Computed values

Q: What does PET-OMat-S (machine-learned potential) give for BaCaGeS₄ [P2₁/m, no. 11] ([100] axis strained uniaxially by -3%)?
A: The average volume per atom is 25.9 Å³ per atom.

Task: estimate the PET-OMAD-S (machine-learned potential) result for ZnMgSe2 [Pmc21].
Answer: average volume per atom 24.3 Å³ per atom

Q: What does PET-MAD-S 1.6 (machine-learned potential) give for Pb₃Hg₂S₄Te [R3m, no. 160] (at p = 2 GPa)?
A: The average volume per atom is 25.1 Å³ per atom.

Task: estimate the GGA-PBEsol result for RuCo₃NiAg₃ [P1, no. 1] (P1 ordering, 43% unlike pairs).
Answer: average volume per atom 13.2 Å³ per atom

Q: What does r²SCAN give for Ni3In2Se2 [R-3m] (-1% biaxial strain in the (0001) plane)?
A: The average volume per atom is 17.0 Å³ per atom.

Task: estimate the SevenNet-l3i5 (machine-learned potential) result for Ta₂TiMo₉ [Immm, no. 71].
Answer: average volume per atom 16.2 Å³ per atom

Task: estimate the r²SCAN result for HgCr₂O₄ [I4₁/amd, no. 141] (biaxial ε_∥ = -3%, (100) plane).
Answer: average volume per atom 11.3 Å³ per atom
Experiment gives unstrained HgCr2O4 (Fd-3m) a volume of 11.53 Å³/atom (293 K, diffraction).

Q: What does r²SCAN+D3(BJ) give for C18H10Cl2O2S2 [P21/c]?
A: The average volume per atom is 11.0 Å³ per atom.
Experimentally, it has a volume of 11.04 Å³/atom (130 K, diffraction).

Task: estimate the r²SCAN+D3(BJ) result for C₅H₄N₂O₂ [P2₁/m, no. 11].
Answer: average volume per atom 9.5 Å³ per atom
In experiments on it, the volume is 10.17 Å³/atom (293 K, diffraction).

Task: estimate the rVV10 result for C₆H₆O₄ [P2₁, no. 4].
Answer: average volume per atom 9.2 Å³ per atom
When it is measured, the volume is 9.73 Å³/atom (173 K, diffraction).

Task: estimate the r²SCAN+D3(BJ) result for C₄H₈CuN₂O₄ [P2₁/c, no. 14].
Answer: average volume per atom 8.1 Å³ per atom
As measured, it has a volume of 8.43 Å³/atom (298 K, diffraction).

Q: What does GGA-PBEsol give for Mg4La2AuAg [Amm2] (+1.2% biaxial strain in the (010) plane)?
A: The average volume per atom is 24.4 Å³ per atom.

Q: What does r²SCAN give for Pb₃CdTe₄ [P4̄3m, no. 215]?
A: The average volume per atom is 44.8 Å³ per atom.

Task: estimate the rev-vdW-DF2 result for SnPb₇Se₄Te₄ [Pm, no. 6].
Answer: average volume per atom 31.6 Å³ per atom

Task: estimate the r²SCAN result for FePt₄Pd [P4/mmm, no. 123] (spin-parallel state) (remark: doubtful).
Answer: average volume per atom 14.8 Å³ per atom

Task: estimate the r²SCAN+D3(BJ) result for VNO₂F₆ [Cmmm, no. 65].
Answer: average volume per atom 12.0 Å³ per atom

Task: estimate the HSE result for HfMoZr2Si4 [Pmmm].
Answer: average volume per atom 16.8 Å³ per atom

Task: estimate the PET-OMat-S (machine-learned potential) result for MnCu₄Hg₅ [P4/mmm, no. 123].
Answer: average volume per atom 17.0 Å³ per atom

Task: estimate the r²SCAN result for Nb4VRh5 [P4/mmm].
Answer: average volume per atom 15.2 Å³ per atom

Q: What does GGA-PBEsol give for CaCu₃Si₂ [C2/m, no. 12]?
A: The average volume per atom is 15.5 Å³ per atom.

Task: estimate the PET-OMat-S (machine-learned potential) result for Sb₂O₃ [P6₃mc, no. 186].
Answer: average volume per atom 14.2 Å³ per atom
When Sb2O3 (Fd-3m) is measured, the volume is 17.10 Å³/atom (diffraction).

Task: estimate the PET-OMAD-S (machine-learned potential) result for Nb₂GaC [R3m, no. 160].
Answer: average volume per atom 14.2 Å³ per atom

Q: What does rVV10 give for Ge₂C₃ [Imma, no. 74]?
A: The average volume per atom is 13.0 Å³ per atom.

Task: estimate the HSE06+D3 result for C₁₈H₄Cl₄N₄S₄ [P1̄, no. 2].
Answer: average volume per atom 14.2 Å³ per atom
Measurements on it find a volume of 13.47 Å³/atom (93 K, diffraction).

Q: What does GGA-PBEsol give for Ba₂Ag₃Se₂Te₂ [I4/mmm, no. 139]?
A: The average volume per atom is 28.8 Å³ per atom.

Task: estimate the GGA-PBEsol result for FeMn₃Ni₃ [R3m, no. 160] ([0001] axis strained uniaxially by -1.6%).
Answer: average volume per atom 10.2 Å³ per atom

Task: estimate the GGA-PBEsol result for Ga₃Al₃P₄Sb₂ [P3m1, no. 156].
Answer: average volume per atom 23.0 Å³ per atom

Q: What does GGA-PBEsol give for LaF₃ [P6₃/mmc, no. 194]?
A: The average volume per atom is 13.5 Å³ per atom.
Measurements on LaF3 (P63/mmc) find a volume of 13.70 Å³/atom (diffraction).

Task: estimate the MACE-MPA-0 (machine-learned potential) result for Ga3Al4As4Sb3 [R3m].
Answer: average volume per atom 25.9 Å³ per atom

Task: estimate the DFT-LDA result for Ni2MnGa [I4/mmm] (at 15 GPa).
Answer: average volume per atom 10.5 Å³ per atom

Task: estimate the PET-OMat-S (machine-learned potential) result for Fe₃Pt [P2/m, no. 10].
Answer: average volume per atom 13.0 Å³ per atom
In experiments on Fe3Pt (Pm-3m), the volume is 12.97 Å³/atom (diffraction).

Task: estimate the GGA-PBEsol result for Nb₆Mo [R3̄, no. 148].
Answer: average volume per atom 17.1 Å³ per atom